DFT results

hexagonal ScRu$_6$P$_4$ (P$\bar{6}$m2, No. 187) by r2SCAN -> unit cell dimension a 6.888 Å, length of lattice vector c 3.649 Å [observed: a = 6.9, c = 3.625 Å (single crystal, single-crystal X-ray diffraction)]
monoclinic Y$_3$Cu$_7$Zn$_2$ (C2/m, No. 12), $\mathrm{Zr_{Y}}$ defect (16-fold site), substituted fraction x = 1/9 by r2SCAN -> mean density of states in a window of roughly ±0.4 eV centred on E$_F$ 0.560 states/eV per atom
triclinic AgC$_2$S$_2$O$_6$F$_6$ (P$\bar{1}$, No. 2), 2D sheet, 2-layer by r2SCAN+D3(BJ) -> mean distance to the closest neighbouring atom 1.437 Å, thickness excluding van der Waals radii 18.96 Å, mean layer spacing 10.69 Å
orthorhombic MgHg$_3$Se$_2$Te$_2$ (Pmm2, No. 25), neutral $\mathrm{Te_{Hg}}$ defect (next to 4 Se), 32-atom simulation cell by rev-vdW-DF2 -> computed E$_{gap}$ (HOMO-LUMO) 0.057 eV
trigonal TlMnAlF$_6$ (P312, No. 149) by HSE06 -> unit cell dimension a 5.366 Å, length of lattice vector c 6.037 Å
NbTa8 (I4/mmm) by SevenNet-l3i5 (machine-learned potential) -> single-crystal elastic constant C44 14.93 GPa, highest Γ-point phonon frequency of the simulation cell 160.9 cm⁻¹, Poisson's ratio ν$_H$ in the Hill approximation 0.451, speed of sound (longitudinal, polycrystalline) 3.775 km/s, shear sound speed (polycrystalline) 1.128 km/s, elastic-constant Debye temperature T$_D$ 145.2 K
RbLaTl2Br6 (R3), Se-on-Br substitution (2-fold site), 8.33% Se by SCAN+rVV10 -> net spin magnetic moment per cell 1.001 μ_B, highest spin magnetic moment among all atomic sites 0.363 μ_B
hcp Co (P6$_3$/mmc, No. 194), $\mathrm{Ta_{Co}}$ defect, substituted fraction x = 1/36 by BEEF-vdW -> mean density of states in a window of roughly ±0.4 eV centred on E$_F$ 0.945 states/eV per atom, spin polarization near E$_F$ -58.64 %, net spin magnetic moment per cell 52.73 μ_B, highest spin magnetic moment among all atomic sites 1.654 μ_B